Computed values

Within r2SCAN+D3, orthorhombic Ba5In4Te4S7 [Imm2] is found to have an E_form of -1.58 eV atom⁻¹.
Within SCAN, cubic Mn5Si3O12 [Ia-3d] is found to have an E_form of -2.43 eV atom⁻¹.
Within r2SCAN meta-GGA, monoclinic NiPS3 [C2/m] is found to have an E_form of -0.42 eV atom⁻¹.
Within PET-MAD (a learned potential that was trained on r2SCAN), at its own relaxed structure and not DFT's, CdI2-type MgI2 is found to have an E_form of -1.24 eV atom⁻¹. Experimentally, it has a formation enthalpy of -86 kcal/mol (298 K).
Ga2SnGeS6 [Fdd2] was studied in r2SCAN+rVV10, where its E_form equals -0.59 eV atom⁻¹.
cubic ZrIr intermetallic [Pm-3m] was studied in revTPSS, where its E_form equals -0.74 eV atom⁻¹.
La3Ni [Pnma] was studied in B3LYP, where its E_form equals -0.27 eV atom⁻¹. In the lab, La3Ni (Pnma) shows a formation enthalpy of -52.1 kJ/mol.
Within optB88-vdW, orthorhombic Ba3Ho2P4S16 [Pbcn] is found to have an E_form of -1.27 eV atom⁻¹.
Within optB86b-vdW, cyanospinel K2Hg(CN)4 is found to have an E_form of 0.01 eV atom⁻¹. Experimentally, it has a formation enthalpy of -32.2 kJ/mol.
orthorhombic SrB4O7 [Pmn21] was studied in DFT (PBEsol), where its E_form equals -2.72 eV atom⁻¹. In experiments on it, the formation enthalpy is -3332.6 kJ/mol, or -2.8783 eV/atom (orthorhombic, 298 K).
Within optB88-vdW, P-phase NaNbO3 [Pbcm] is found to have an E_form of -2.77 eV atom⁻¹. In experiments on it, the formation enthalpy is -1287 kJ/mol, or -2.668 eV/atom (orthorhombic, 298 K).
CeIr2 [Fd-3m] was studied in rev-vdW-DF2, where its E_form equals -0.77 eV atom⁻¹.
pyrochlore KOs2O6 was studied in HSE06+D3, where its E_form equals -1.05 eV atom⁻¹.
B2 HfRu [Pm-3m] was studied in r2SCAN+rVV10, where its E_form equals -0.87 eV atom⁻¹. In the lab, HfRu (Pm-3m) shows a formation enthalpy of -184 kJ/mol (by calorimetry).
tetragonal Na3SbS4 [P-421c] was studied in optB88-vdW, where its E_form equals -0.87 eV atom⁻¹.
Within r2SCANh, double perovskite Ca2AlNbO6 is found to have an E_form of -3.30 eV atom⁻¹.
bixbyite-type Tm2S3 was studied in rev-vdW-DF2, where its E_form equals -2.17 eV atom⁻¹.
Within r2SCAN+D3, cubic TmZn intermetallic [Pm-3m] is found to have an E_form of -0.40 eV atom⁻¹.
monoclinic Ni3Sn4 intermetallic [C2/m] was studied in HSEsol, where its E_form equals -0.32 eV atom⁻¹. When it is measured, the formation enthalpy is -168 kJ/mol (298 K).
YCrO4 [I41/amd] was studied in HSEsol, where its E_form equals -2.67 eV atom⁻¹.
skutterudite CeOs4P12 was studied in PBE+D3, where its E_form equals -0.72 eV atom⁻¹.
Within r2SCAN+rVV10, cubic lithium platinum boride (Li2Pt3B) [P4332] is found to have an E_form of -0.56 eV atom⁻¹.
chalcopyrite ZnSnP2 [I-42d] was studied in DFT-LDA, where its E_form equals -0.18 eV atom⁻¹. Experimentally, it has a formation enthalpy of -86.6 kJ/mol.
monoclinic samarium niobium oxide (SmNbO4) [C2/c] was studied in HSE06 hybrid DFT, where its E_form equals -3.27 eV atom⁻¹.
Within r2SCAN+D4, cubic CsSnCl3 [Pm-3m] is found to have an E_form of -1.67 eV atom⁻¹.
tetragonal copper aluminum telluride (CuAlTe2) [I-42d] was studied in BLYP, where its E_form equals -0.49 eV atom⁻¹.
fluorite-type HgF2 was studied in r2SCAN+rVV10, corrected for spin-orbit coupling, where its E_form equals -1.63 eV atom⁻¹. When it is measured, the formation enthalpy is -400 kJ/mol (298 K).
Within r2SCAN+U, garnet-type Co3Al2Si3O12 is found to have an E_form of -2.64 eV atom⁻¹.
Sb2O3 [Fd-3m] was studied in r2SCAN meta-GGA, where its E_form equals -1.40 eV atom⁻¹. Measurements on Sb2O3 (Fd-3m) find a formation enthalpy of -166.6 kcal/mol (II, octahedral, 298 K).
gamma-Sn3N4 was studied in DFT (PBE), where its E_form equals 0.26 eV atom⁻¹.
Within DFT (PBEsol), MnP-type NiSi [Pnma] is found to have an E_form of -0.59 eV atom⁻¹. Experiment gives it a formation enthalpy of -86.3 kJ/mol.
Within r2SCAN+D4, α-Rh2O3 is found to have an E_form of -0.91 eV atom⁻¹. Experimentally, Rh2O3 (phase not stated) has a formation enthalpy of -383 kJ/mol (298 K).